First-principles data

Compound, Symmetry, System, Functional, Result, experimental value
hexagonal KNa₄Ba, "P6̄m2, #187", -, PBEsol, unit-cell parameter a 7.196 Å; c-axis length 12.02 Å; density 1.654 g/cm^3; average nearest-neighbor distance 3.790 Å; mean nearest-neighbour (NN) distance of potassium for a coordination number of 16 4.297 Å, -
trigonal Sc₂InN₃, "P3̄m1, #164", -, PBEsol, unit-cell parameter a 3.222 Å; c-axis length 15.56 Å, -
rhombohedral ordered Sn₀.₅Ge₀.₂₅Si₀.₂₅, "R3m, #160", -, PBEsol, unit-cell parameter a 4.246 Å; c-axis length 21.32 Å; density 5.060 g/cm^3; average nearest-neighbor distance 2.578 Å; smallest separation between two non-hydrogen atoms 2.543 Å, -
hexagonal CuAl₂SiN₄, "P6̄m2, #187", -, PBEsol, unit-cell parameter a 3.175 Å; c-axis length 9.128 Å; density 4.201 g/cm^3; average nearest-neighbor distance 1.874 Å; minimum nearest-neighbour distance 1.833 Å, -
NiSi2, Fm-3m, -, PBE, unit-cell parameter a 5.445 Å; density 4.727 g/cm^3; average nearest-neighbor distance 2.358 Å; minimum nearest-neighbour distance 2.358 Å, "a = 5.406 Å (cubic), density 4.89 g/cm³ (cubic)"
hexagonal LaAuSn, "P6₃mc, #186", under +1.2% of biaxial strain in the (0001) plane, PBEsol, unit-cell parameter a 4.810 Å; c-axis length 7.633 Å, "unstrained LaAuSn (LiGaGe-type hexagonal, P63mc): a = 4.738, c = 7.863 Å (single crystal, 296 K, single-crystal XRD)"
antimony telluride, -, nanosheet, PBE, unit-cell parameter a 4.310 Å; average nearest-neighbor distance 3.053 Å; thickness excluding van der Waals radii 7.409 Å; mean nearest-neighbour (NN) distance of antimony for a coordination number of 6 3.104 Å, -
rhombohedral Pb₄SnTe₅, "R3̄m, #166", -, r²SCAN, unit-cell parameter a 4.597 Å; c-axis length 56.38 Å, -
tetragonal cupric oxide, "P4₂/mmc, #131", -, PBE, unit-cell parameter a 2.952 Å; c-axis length 5.160 Å; density 5.873 g/cm^3; average nearest-neighbor distance 1.960 Å; minimum nearest-neighbour distance 1.960 Å, CuO (C2/c): density 6.45 g/cm³ (298 K)
tetragonal Fe₂CoNi₂, "I4/mmm, #139", -, PBEsol, unit-cell parameter a 2.465 Å; c-axis length 17.54 Å, -
SnSiO4, Cmmm, -, PBE, unit-cell parameter a 6.326 Å; b 6.503 Å; c-axis length 2.976 Å, -
tetragonal ordered Ge₀.₈Si₀.₂, "I4̄m2, #119", "manganese replacing silicon, 1 in 6", r²SCAN, unit-cell parameter a 3.998 Å; c-axis length 28.01 Å; average nearest-neighbor distance at the 4-coordinate dopant site 2.469 Å; ΔV/V (per-atom volumes) 0.759 %, -
cubic Fe₃InC, "Pm3̄m, #221", -, PBEsol, unit-cell parameter a 3.809 Å; density 8.844 g/cm^3; average nearest-neighbor distance 2.062 Å; mean nearest-neighbour (NN) distance of indium for a coordination number of 12 2.693 Å, -
L10 PdAu, "P4/mmm, #123", "indium replacing palladium, 1 in 16", PBEsol, unit-cell parameter a 2.826 Å; c-axis length 3.968 Å; average nearest-neighbor distance at the 12-coordinate dopant site 2.833 Å; ΔV/V (per-atom volumes) 0.806 %, -
orthorhombic ordered Hf₀.₂₅Zr₀.₇₅C, "Cmmm, #65", "titanium replacing hafnium, under -2.4% of biaxial strain in the (110) plane, 1 in 4", PBEsol, unit-cell parameter a 6.423 Å; b 6.639 Å; c-axis length 4.542 Å; average nearest-neighbor distance at the 6-coordinate dopant site 2.258 Å; ΔV/V (per-atom volumes) -0.526 %, -
monoclinic ZrNiGeSi, "Pm, #6", -, PBEsol, unit-cell parameter a 6.085 Å; b 2.975 Å; c-axis length 6.804 Å; β (conventional cell) 90.31 degrees, -
trigonal InAl₅N₆, "P3m1, #156", "magnesium replacing aluminum (site 3 of 5), 1 in 20", PBEsol, unit-cell parameter a 3.180 Å; c-axis length 15.54 Å; average nearest-neighbor distance at the 4-coordinate dopant site 2.040 Å; ΔV/V (per-atom volumes) 0.867 %, -
orthorhombic BaAg₂TiS₄, "I222, #23", -, r²SCAN, unit-cell parameter a 6.552 Å; b 7.206 Å; c-axis length 8.193 Å, -
w-boron nitride, -, "zinc replacing boron, 1 in 18", PBEsol, unit-cell parameter a 2.576 Å; c-axis length 4.275 Å; average nearest-neighbor distance at the 4-coordinate dopant site 1.832 Å; ΔV/V (per-atom volumes) 4.362 %, -
orthorhombic CoNi₃B₂, "Fmm2, #42", -, PBE, unit-cell parameter a 4.236 Å; b 7.038 Å; c-axis length 7.043 Å; density 8.119 g/cm^3; average nearest-neighbor distance 2.124 Å; minimum nearest-neighbour distance 2.118 Å, -
ScN, R-3m, under +2% of biaxial strain in the (111) plane, PBE, unit-cell parameter a 3.259 Å; c-axis length 7.741 Å, -
tetragonal FePt₂Ni, "P4/mmm, #123", "aluminum replacing nickel, 25% Al", PBE, unit-cell parameter a 2.744 Å; c-axis length 7.337 Å; average nearest-neighbor distance at the 12-coordinate dopant site 2.697 Å; ΔV/V (per-atom volumes) 0.839 %, -
cubic Ca₃PI₃, "I4₁32, #214", "selenium replacing iodine, 1 in 12", PBEsol, unit-cell parameter a 12.14 Å; average nearest-neighbor distance at the 4-coordinate dopant site 2.873 Å; ΔV/V (per-atom volumes) -1.081 %, -
orthorhombic SnGeHf₂O₈, "Cmm2, #35", -, PBE, unit-cell parameter a 6.735 Å; b 6.744 Å; c-axis length 6.341 Å, -
monoclinic InCu₃O₂, "P2, #3", -, PBE, unit-cell parameter a 4.638 Å; b 4.359 Å; c-axis length 9.694 Å; density 5.844 g/cm^3; average nearest-neighbor distance 1.937 Å; β (conventional cell) 101.9 degrees, -
rhombohedral GaAlNAs, "R3m, #160", -, PBE, unit-cell parameter a 3.625 Å; c-axis length 18.07 Å; density 4.496 g/cm^3; average nearest-neighbor distance 2.077 Å; minimum nearest-neighbour distance 1.885 Å, -
monoclinic In₃AlGa₂P₃As₃, "Cm, #8", "lead replacing gallium, 1 in 8", PBEsol, unit-cell parameter a 7.095 Å; b 12.32 Å; c-axis length 7.118 Å; average nearest-neighbor distance at the 4-coordinate dopant site 2.735 Å; ΔV/V (per-atom volumes) 1.833 %, -
wurtzite aluminum phosphide, "P6₃mc, #186", -, PBEsol, unit-cell parameter a 3.866 Å; c-axis length 6.347 Å, -
GeSb2Te4, R-3m, "Bi substituting for Ge, 1 in 4", r²SCAN, unit-cell parameter a 4.348 Å; c-axis length 39.20 Å; average nearest-neighbor distance at the 6-coordinate dopant site 3.123 Å; ΔV/V (per-atom volumes) 2.353 %, -
tetragonal Ni₃Fe, "I4/mmm, #139", -, PBEsol, unit-cell parameter a 3.484 Å; c-axis length 6.970 Å; density 9.101 g/cm^3; average nearest-neighbor distance 2.464 Å; minimum nearest-neighbour distance 2.464 Å, -
hexagonal NaBaPdH₃, "P6₃/mmc, #194", "lithium replacing sodium, 1 in 6", PBE, unit-cell parameter a 6.046 Å; c-axis length 6.171 Å; average nearest-neighbor distance at the 6-coordinate dopant site 2.183 Å; ΔV/V (per-atom volumes) -1.833 %, -
GaAl7As8, P-4m2, "Si substituting for Al (site 3 of 3), 1 in 14", r²SCAN, unit-cell parameter a 8.037 Å; c-axis length 5.639 Å; average nearest-neighbor distance at the 4-coordinate dopant site 2.404 Å; ΔV/V (per-atom volumes) -0.448 %, -